{"formula": "Cd6S2SeTe3", "sg": "P3m1", "xc": "SCAN", "directional harmonic mean hole mass ⟨1/m_h*⟩⁻¹ [m_e]": 0.205}
{"formula": "C4H3BrN2", "sg": "P21/c, #14", "xc": "MS-B86bl", "directional harmonic mean hole mass ⟨1/m_h*⟩⁻¹ [m_e]": 2.059}
{"formula": "Na4K2I5Cl", "sg": "C2/m, #12", "case": "shear strain of +3.6% between the [010] and [001] directions", "xc": "HSE06 hybrid DFT", "directional harmonic mean hole mass ⟨1/m_h*⟩⁻¹ [m_e]": 0.995, "energy relative to the unstrained structure [meV/atom]": 0.968, "shear stress τ [GPa]": 0.245}
{"formula": "ordered K1.5Rb1.5H2F", "sg": "C2, #5", "xc": "PBEsol+D3(BJ)", "directional harmonic mean hole mass ⟨1/m_h*⟩⁻¹ [m_e]": 1.470}
{"formula": "ordered Y3Sc0.5Ga0.5N4", "sg": "P2/m, #10", "case": "(001)-plane biaxial strain: +3%", "xc": "GGA-PBEsol", "remark": "doubtful: the gap is so narrow that the bands may be inverted", "directional harmonic mean hole mass ⟨1/m_h*⟩⁻¹ [m_e]": 0.364}
{"formula": "Ag6PNbS8", "sg": "P-4m2, #115", "xc": "DFT-LDA", "directional harmonic mean hole mass ⟨1/m_h*⟩⁻¹ [m_e]": 0.913}
{"formula": "C3H9ClSi", "sg": "P21/m, #11", "case": "at 8 gigapascals", "xc": "r²SCAN+D3(BJ)", "directional harmonic mean hole mass ⟨1/m_h*⟩⁻¹ [m_e]": 1.281}
{"formula": "ordered Ga0.625Al0.375Se0.625S0.375", "sg": "P3m1, #156", "case": "at 1.5 gigapascals", "xc": "DFT-LDA", "directional harmonic mean hole mass ⟨1/m_h*⟩⁻¹ [m_e]": 0.372}
{"formula": "Ag3PO4", "sg": "Pnma, #62", "xc": "r2SCAN meta-GGA", "directional harmonic mean hole mass ⟨1/m_h*⟩⁻¹ [m_e]": 2.686}
{"formula": "Bi3SbSTe5", "sg": "R3m", "xc": "vdW-DF", "directional harmonic mean hole mass ⟨1/m_h*⟩⁻¹ [m_e]": 0.873}
{"formula": "C9H11ClN2O", "sg": "P-1, #2", "case": "at 0.5 gigapascals", "xc": "HSE06+D3", "remark": "doubtful", "directional harmonic mean hole mass ⟨1/m_h*⟩⁻¹ [m_e]": 1.756}
{"formula": "BaZnS2O8", "sg": "P-3", "xc": "r2SCAN meta-GGA", "directional harmonic mean hole mass ⟨1/m_h*⟩⁻¹ [m_e]": 1.840}
{"formula": "Pb2MoWO8", "sg": "I-4", "case": "on the lattice of Ba2MoWO8", "xc": "r2SCAN meta-GGA", "directional harmonic mean hole mass ⟨1/m_h*⟩⁻¹ [m_e]": 1.828}
{"formula": "wurtzite ZnS", "sg": "P63mc", "case": "+1.2% shear strain between [1-100] and [11-20]", "xc": "r²SCAN+D3(BJ)", "directional harmonic mean hole mass ⟨1/m_h*⟩⁻¹ [m_e]": 0.449, "energy relative to the unstrained structure [meV/atom]": 0.304, "shear stress τ [GPa]": 0.423, "expt.": "unstrained ZnS (P63mc): hole mass 1.4 m_e (along c, top)"}
{"formula": "ordered Ga0.2Al0.8P0.8As0.2", "sg": "R3m, #160", "case": "shear strain of +3.6% between the [0001] and [11-20] directions", "xc": "mBJ", "directional harmonic mean hole mass ⟨1/m_h*⟩⁻¹ [m_e]": 0.411, "median of the energy distribution of optical transitions [eV]": 5.351}
{"formula": "NaTlMnH6", "sg": "F-43m, #216", "xc": "rSCAN", "remark": "not the ground state; doubtful", "directional harmonic mean hole mass ⟨1/m_h*⟩⁻¹ [m_e]": 0.908}
{"formula": "AlSiO3", "sg": "P-31m, #162", "case": "under uniaxial strain of +2% in the [1-100] direction", "xc": "SCAN", "directional harmonic mean hole mass ⟨1/m_h*⟩⁻¹ [m_e]": 0.845}
{"formula": "BeCd2SeTe2", "sg": "Imm2, #44", "case": "lattice parameters set to BeZn2SeTe2 values", "xc": "r2SCAN meta-GGA", "remark": "doubtful", "directional harmonic mean hole mass ⟨1/m_h*⟩⁻¹ [m_e]": 0.293}
{"formula": "C6H2B2Cl2O4", "sg": "P-1, #2", "case": "at 1 gigapascals", "xc": "rVV10", "remark": "doubtful", "directional harmonic mean hole mass ⟨1/m_h*⟩⁻¹ [m_e]": 1.605}
{"formula": "Sr12Si3GeO4", "sg": "Pm", "case": "+1.5% uniaxial strain along [001]", "xc": "GGA-PBEsol", "directional harmonic mean hole mass ⟨1/m_h*⟩⁻¹ [m_e]": 0.135, "energy relative to the unstrained structure [meV/atom]": 1.216, "uniaxial stress σ (positive in tension) [GPa]": 1.060}
{"formula": "Lu2Cu2SrPbS6", "sg": "Amm2, #38", "case": "under uniaxial strain of -1.5% in the [100] direction", "xc": "r2SCAN meta-GGA", "remark": "doubtful", "directional harmonic mean hole mass ⟨1/m_h*⟩⁻¹ [m_e]": 1.379}
{"formula": "Zn3SiSe2F6", "sg": "P-3m1", "xc": "DFT-LDA", "directional harmonic mean hole mass ⟨1/m_h*⟩⁻¹ [m_e]": 2.683}
{"formula": "CsPbBr3", "sg": "P4/mbm", "case": "-1% uniaxial strain along [001]", "xc": "r²SCAN+D3(BJ)", "directional harmonic mean hole mass ⟨1/m_h*⟩⁻¹ [m_e]": 0.230, "expt.": "unstrained CsPbBr3 (Pnma): hole mass 0.24 m_e (single crystal, angle-resolved photoelectron spectroscopy)"}
{"formula": "BaAl2Hf2O8", "sg": "P-3, #147", "xc": "LDA+U", "directional harmonic mean hole mass ⟨1/m_h*⟩⁻¹ [m_e]": 4.630}
{"formula": "AgCN", "sg": "R3m, #160", "case": "under biaxial strain of +1% in the (11-20) plane, other dimensions fixed", "xc": "rev-vdW-DF2", "directional harmonic mean hole mass ⟨1/m_h*⟩⁻¹ [m_e]": 1.544, "energy relative to the unstrained structure [meV/atom]": 2.226, "mean in-plane stress (negative in compression) [GPa]": 2.033}
{"formula": "AlAsO4", "sg": "Cmcm", "xc": "AK13", "remark": "doubtful", "directional harmonic mean hole mass ⟨1/m_h*⟩⁻¹ [m_e]": 3.359}
{"formula": "ZnVPO6", "sg": "Cm", "xc": "GGA-PBEsol", "directional harmonic mean hole mass ⟨1/m_h*⟩⁻¹ [m_e]": 4.004}
{"formula": "Sr2PbSb2", "sg": "Cmc21, #36", "xc": "vdW-DF-cx", "directional harmonic mean hole mass ⟨1/m_h*⟩⁻¹ [m_e]": 0.297}
{"formula": "ordered Cs0.5Rb0.5Ag3Te2", "sg": "C2/m, #12", "case": "under uniaxial strain of -1.6% in the [001] direction", "xc": "GGA-PBEsol", "remark": "doubtful: the result may have an error that comes from the set-up or the analysis", "directional harmonic mean hole mass ⟨1/m_h*⟩⁻¹ [m_e]": 0.452}
{"formula": "Bi2TeO6", "sg": "Cmce, #64", "case": "at 6 gigapascals", "xc": "r2SCAN meta-GGA", "directional harmonic mean hole mass ⟨1/m_h*⟩⁻¹ [m_e]": 3.229, "median of the energy distribution of optical transitions [eV]": 7.621}
{"formula": "ordered Sr0.75Ca0.25ZnO2", "sg": "Pm, #6", "xc": "GGA-PBEsol", "remark": "doubtful", "directional harmonic mean hole mass ⟨1/m_h*⟩⁻¹ [m_e]": 3.241}
{"formula": "ordered In0.5Ga0.5N", "sg": "P-3m1, #164", "xc": "GGA-PBEsol", "directional harmonic mean hole mass ⟨1/m_h*⟩⁻¹ [m_e]": 0.613}